Volume: theory against experiment

Na4SiSe4 (Pnma)
- calculated, r2SCAN+rVV10: 25.41 Å³/atom
- calculated, r2SCANh: 26 Å³/atom
- calculated, r2SCAN: 26.04 Å³/atom
- expt.: 25.83 Å³/atom (294 K, diffraction)

Na2Ni2B12O21 (C2/c)
- calculated, r2SCAN+U: 9.8 Å³/atom
- calculated, r2SCAN: 9.76 Å³/atom
- expt.: 9.78 Å³/atom (diffraction)

Ag8SnSe6 (Pmn21)
- calculated, BEEF-vdW: 24.94 Å³/atom
- calculated, PBEsol: 22.14 Å³/atom
- calculated, PBE: 24.05 Å³/atom
- calculated, rVV10: 24.08 Å³/atom
- calculated, PET-OMAD-S (machine-learned potential): 22.04 Å³/atom
- calculated, OFR2: 22.46 Å³/atom
- calculated, r2SCAN: 23.23 Å³/atom
- calculated, PET-MAD-S 1.6 (machine-learned potential): 23.31 Å³/atom
- expt.: 22.80 Å³/atom (diffraction)

La2Cu2In (P4/mbm)
- calculated, PBE+D3: 23.74 Å³/atom
- calculated, PBE: 24.61 Å³/atom
- calculated, MACE-MPA-0 (machine-learned potential): 24.36 Å³/atom
- calculated, PBEsol: 23.23 Å³/atom
- calculated, r2SCAN: 24.27 Å³/atom
- calculated, PET-OMat-S (machine-learned potential): 24.39 Å³/atom
- calculated, r2SCAN+rVV10: 23.86 Å³/atom
- expt.: 24.39 Å³/atom (diffraction)